First-principles data

Crystal & Symmetry & System & Theory & Remark & Electron affinity [eV] & experiment \\
\hline
TlBS3 & P21/c & (010) surface, 11.8 Å film & r²SCAN & - & 2.7 & - \\
monoclinic BiSbSeTe2 & Cm & (0 1 0)-oriented surface, 8.5 Å film & GGA-PBEsol & - & 4.3 & - \\
InGaN2 & - & (11-20) film, about 8 Å thick (on the ordered crystal's own axes) & HSE06@PBE & - & 4.3 & - \\
zinc-blende AlSb & - & (1 1 0)-oriented surface, 4.4 Å film & DFT-LDA & - & 3.9 & electron affinity 3.65 eV (single crystal, (110) face, photoelectric threshold minus gap) \\
wurtzite CdSe & P63mc & (11-20)-oriented surface, 6.4 Å film & HSE06@PBE & - & 3.8 & CdSe (wurtzite, P63mc): electron affinity 4.95 eV (300 K) \\
orthorhombic BiSeI & Pnma & (0 1 0)-oriented surface, 4.2 Å film & DFT-LDA & - & 4.5 & BiSeI (Pnma): electron affinity 4.1 eV (film, UPS ionisation energy minus the measured optical gap) \\
monoclinic Zr2Se3S & Cm & sheet, 1 layer & DFT-LDA & - & 5.5 & - \\
Ga3P2As & I-4m2 & (100) surface, 7.8 Å film & HSE06@PBE & - & 3.8 & - \\
MnZnCl4 & C2/m & sheet, 1 layer & rVV10 & - & 4.7 & - \\
monoclinic Sn2S3Se & Cm & sheet, 1 layer & rev-vdW-DF2 & doubtful & 5.4 & - \\
rock-salt MgO & - & (0 0 1)-oriented surface, 8.3 Å film & r²SCAN & - & 1.2 & MgO (Fm-3m): electron affinity 1.2 eV \\
hexagonal InGaAlAs3 & P63mc & (10-10)-oriented surface, 3.5 Å film & r²SCAN & - & 3.4 & - \\
rhombohedral RbScO2 & R-3m & (11-20)-oriented surface, 9.6 Å film & DFT-LDA & - & 1.3 & - \\
rhombohedral MoS2 & - & sheet, 5 layers & HSE06@PBE & doubtful & 4.2 & MoS2 (P63/mmc): electron affinity 4 eV \\
monoclinic Pb5Se4Te & C2/m & (1 0 0)-oriented surface, 6.3 Å film & GGA-PBEsol & - & 4.1 & - \\
zinc-blende HgSe & - & (1 1 0)-oriented surface, 8.7 Å film & PBEsol+D3 & - & 4.6 & - \\
tetragonal AgTcO4 & I41/a & (0 0 1)-oriented surface, 11.1 Å film & r²SCAN & - & 5.7 & - \\
ZrO2 & - & (001) film, about 14 Å thick, with Se for the outermost O & DFT-LDA & - & 4.8 & - \\
GeSiO4 & Pmn21 & (100) surface, 4.2 Å film & GGA-PBE & - & 6.9 & - \\
rock-salt CsCl & Fm-3m & (110) surface, 7.3 Å film & r2SCAN+rVV10 & - & 1.0 & - \\
InAs & - & (110) film, about 11 Å thick, with Sb for the outermost As & DFT-LDA & - & 4.4 & - \\
α-quartz GeO2 & P3121 & (0001) surface, 9.6 Å film & PW91 & - & 5.0 & - \\
ZrPtS2Se2 & Pm & sheet, 2 layers & MS2 & doubtful & 4.8 & - \\
rock-salt SnSe & - & (0 0 1)-oriented surface, 6.0 Å film & r²SCAN & - & 3.3 & SnSe (orthorhombic (GeS-type, Pnma)): electron affinity 4.03 eV ((100) face, photoemission plus optical absorption) \\
monoclinic Cd5Se2Te3 & Cm & (0 1 0)-oriented surface, 4.6 Å film & DFT-LDA & - & 3.8 & - \\
tetragonal LaOCl & - & (1 0 0)-oriented surface, 4.1 Å film & GGA-PBE & - & 2.3 & - \\
orthorhombic InGaSb2 & Pmn21 & (1 0 0)-oriented surface, 6.6 Å film & DFT-LDA & - & 4.6 & - \\
monoclinic SnPtSe4 & P2/m & sheet, 2 layers & optB88-vdW & - & 5.0 & - \\
GeBi2S2Te2 & - & sheet & revTPSS & doubtful & 5.1 & - \\
2H-PbI2 & P-3m1 & sheet, 2 layers & HSE06@PBE & - & 3.6 & - \\
orthorhombic Ge5Si & Imm2 & (1 0 0)-oriented surface, 6.1 Å film, hydrogen-capped & GGA-PBE & - & 3.4 & - \\
NaPF6 & Fm-3m & (001) surface, 7.8 Å film & GGA-PBEsol & - & 2.3 & - \\